Calculated properties

With r2SCAN, we obtain for LiY5Al3 [P63/mcm] a density of 3.81 g/cm³, an energy above competing phases of 34 meV/atom, a cohesive energy of 3.98 eV/atom and a states at Fermi level of 0.69 per eV per atom.

Calculations on TmRu₂Si₂ [#139] with r2SCAN yield a density of 8.76 g/cm³, an energy above competing phases of -145 meV/atom and a states at Fermi level of 0.43 per eV per atom.

Calculations on a (001)-oriented surface of LiLaLuBiO₆ [#4] with r2SCAN yield a surface energy of 0.9 J/m2.

With HSE06, we obtain for K₁₁Zn₈InF₂₈ [#12] a theoretical band gap with spin-orbit coupling of 4.94 eV.

Calculations on a (001)-oriented surface of Ti₂Ta₃Ni₁₃Te₂ [#115] with BEEF-vdW, on RPBE's structures yield an adsorption energy of H by BEEF-vdW of -0.16 eV, an adsorption energy of S by BEEF-vdW of 1.35 eV and an adsorption energy of H less that of S by BEEF-vdW of -1.51 eV.

Measurements on LiRhAl2 (Fm-3m) find a volume of 13.35 Å³/atom (diffraction). With r2SCAN, we obtain for LiRhAl₂ [#225] a volume of 13 Å³/atom.

With r2SCAN, we obtain for ordered Ta₀.₅Nb₀.₅Al [#139] a magnetic moment of 0.0 μB/atom.

Calculations on HfTi4N6 [Cmcm] with r2SCAN yield a bulk modulus of 267 GPa.

With r2SCAN, we obtain for Gd2YMg2Si3O11N [I-4] a formation energy of -3.2 eV/atom.

With RPBE, we obtain for the (111) surface of Ta2TcB2 [Cmmm] (remark: on (111), next to B, Ta and Tc) an energy of N2's fragments side by side in RPBE of -1.73 eV.

Calculations on O vacancy in M'-YTaO4 [P2/c] with r²SCAN, against HSE06's band edges yield a O vacancy's donor level below the conduction-band bottom of 1.89 eV, a defect's acceptor level, above the valence-band top of 4.92 eV and a defect's deepest level, from the nearer band edge of 1.89 eV.

With r²SCAN+rVV10, we obtain for Sb4TeSe5 [Pmn21] a density of 5.86 g/cm³, an energy above competing phases of 16 meV/atom and a cohesive energy of 2.97 eV/atom.